Simulation summary

Cs$_{2}$PdSb$_{2}$ [Cmcm]
functional: PET-OMat-S (machine-learned potential)
average volume per atom: 41.2 A^3/atom

ZrW$_{2}$O$_{8}$ [C2/c]
functional: PET-MAD-S 1.6 (machine-learned potential)
average volume per atom: 12.8 A^3/atom
expt.: ZrW2O8 (P213): volume = 17.44 Å³/atom (diffraction)

BaPd$_{2}$Ga [P6$_{3}$/mmc]
functional: r2SCAN+SOC
average volume per atom: 23.7 A^3/atom

Sm$_{2}$CN$_{2}$O$_{2}$ [P$\bar{3}$m1]
functional: DFT-PBEsol
average volume per atom: 14.5 A^3/atom

ZnAlNO [Pca2$_{1}$]
functional: MACE-MPA-0 (machine-learned potential)
average volume per atom: 11.4 A^3/atom

Th$_{2}$Pb$_{2}$IBr$_{11}$ [P1]
functional: DFT-PBEsol
average volume per atom: 36.7 A^3/atom

AgGaClBr$_{3}$ [P1]
functional: DFT-r2SCAN
average volume per atom: 32.0 A^3/atom

Bi4SeTe5 [P2/m]
functional: PET-OMat-S+D3(BJ) (machine-learned potential)
average volume per atom: 32.8 A^3/atom